Simulation summary

TiNb₂N₃ in P4/mmm, no. 123 | WC | density of states within about 0.4 eV of the Fermi energy 0.464 states/eV per atom
W₂Mo₂S₇Se in Pm, no. 6, -3% uniaxial strain along [010], other dimensions held | WC | hole effective mass mh* harmonically averaged over directions 0.757 mₑ
21R-silicon carbide in R3m, no. 160, -3% uniaxial strain along [1-100] | PBEsol | strain energy Es 13.85 meV per atom | uniaxial stress (tension positive) -14.24 GPa
Ca2TiSnO6 in P4/mmm | PW91 (remark: doubtful: it includes the strain energy of another functional's geometry) | formation energy from the elements -2.66 eV per atom
Ca₃Ni₇C₂ in P6₃/mmc, no. 194 | PBE | formation energy from the elements -0.16 eV per atom
In₃Ga₃Al₂N₈ in Cm, no. 8, -3% biaxial strain in the (100) plane | PBE | conduction-band effective mass 0.12 mₑ
PbSnSTe in Pmm2, no. 25 | PBEsol | cell volume per atom 29.1 Å³ per atom
FeNiSn₂ in P6/mmm, no. 191, at 6 GPa | PBE | density of states within about 0.4 eV of the Fermi energy 0.713 states/eV per atom | spin polarization near EF -23.46 % | max. atomic spin moment ms 1.656 μ_B
WMoS₃Se in Cm, no. 8 | LDA (remark: doubtful) | conduction-band effective mass 0.63 mₑ
Mo₃Sn in P6₃/mmc, no. 194 | PBEsol | cell volume per atom 16.5 Å³ per atom
K2VS2O7 in P21212 | PBE+U | lattice parameter a 8.179 Å | lattice parameter b 8.976 Å | c-axis length 5.398 Å
PbFe₂SnO₆ in P4/mmm, no. 123 | PBEsol+U | net spin moment 0.84 μB/atom
WSn₂ in P6₂22, no. 180 | TPSS (remark: doubtful: the gap is so narrow that the bands may be crossed or inverted) | computed direct gap Eg,dir 0.441 eV
CdHgZn3S5 in R3m, -1.6% biaxial strain in the (0001) plane | Stillinger-Weber (force field) | strain energy Es 4.805 meV per atom | average in-plane normal stress (+ tensile, − compressive) -2.142 GPa
RhCo₄Ni₂ in R3m, no. 160 | PBE | cell volume per atom 11.6 Å³ per atom
Au₅Sb in R32, no. 155 | PET-OMAD-S (machine-learned potential) (remark: without LO-TO splitting) | top zone-centre optical mode 129 cm-1
Mg₂PBr in R3m, no. 160 | r²SCAN | computed direct gap Eg,dir 0.912 eV
BaPbHf₂O₆ in Amm2, no. 38 | MACE-MPA-0 (machine-learned potential) | minimum optical phonon frequency ω_min at the Γ point (imaginary modes negative) -28.33 cm-1
WTe2 in R3m | LDA | cell volume per atom 24.3 Å³ per atom
In5GaSe6, sheet | BLYP (remark: doubtful) | E_vac − E_CBM 3.92 eV
CsCl-type CaTl in Pm-3m, +3.38% shear strain between [001] and [110] | PET-OMat-S (machine-learned potential) (remark: without LO-TO splitting) | top zone-centre optical mode 128 cm-1
PtPdSi2 in Pmn21, on the lattice of PtNiSi2 | PBE | density of states within about 0.2 eV of the Fermi energy 0.211 states/eV per atom
beta-Si3N4 in P63/m, +2% uniaxial strain along [11-20] | PET-MAD-S 1.6 (machine-learned potential) | cell volume per atom 10.5 Å³ per atom [lab value: unstrained Si3N4 (P63/m): volume 10.40 Å³/atom (295 K, diffraction)]
3R-MoSSe, -3% biaxial strain in the (0001) plane | PBE+D3(BJ) | strain along the (0001) plane normal 1.747 %